DFT results

| formula | symmetry | case | functional | remark | result | observed |
|---|---|---|---|---|---|---|
| rhombohedral K3TeO3F3 | R3 | - | DFT-r2SCAN | - | E_form -2.15 eV per atom | - |
| tetragonal TiNbCu2 | P4/mmm | - | DFT-r2SCAN | doubtful | ab-plane electron-phonon resistivity at room temperature 21.90 micro-ohm cm; c-axis electron-phonon resistivity at room temperature 29.97 micro-ohm cm; EPC constant λ 0.884; electron MFP at room temperature 3.317 nm | - |
| tetragonal Zr4AgAl3 | I4/mmm | - | r²SCAN-L | - | electronic density of states near the Fermi level (within about 0.2 eV) 0.835 states/eV per atom | - |
| tetragonal Mg4LaCd | P4/mmm | - | DFT-r2SCAN | - | mass per unit volume 3.911 g/cc; mean nearest-neighbour distance 3.115 Å; lattice parameter along the a axis 3.542 Å; length of lattice vector c 11.80 Å; avg. NN distance at the Cd site (8 neighbors) 3.006 Å | - |
| Zr3PtS4Se2Te2 | P1 | - | HSE06+D3(BJ) | - | electron band mass 0.46 m0 | - |
| monoclinic Na2WO2F4 | C2/m | - | r²SCAN0+SOC | - | volume per atom 14.9 Å³ per atom | Na2WO2F4 (Pbcn): volume 13.99 Å³/atom (diffraction) |
| trigonal HgO | P3221 | uniaxial strain ε = +2.4% along [0001] | HSE06+D3 | - | lowest zone-centre optic mode frequency (negative when imaginary) 32.74 cm⁻¹ | - |
| cubic Hf2RuZn | Fm-3m | - | WC+SOC | - | electronic density of states near the Fermi level (within about 0.2 eV) 0.584 states/eV per atom; average band velocity magnitude at E_F 3.786 10⁵ m/s | - |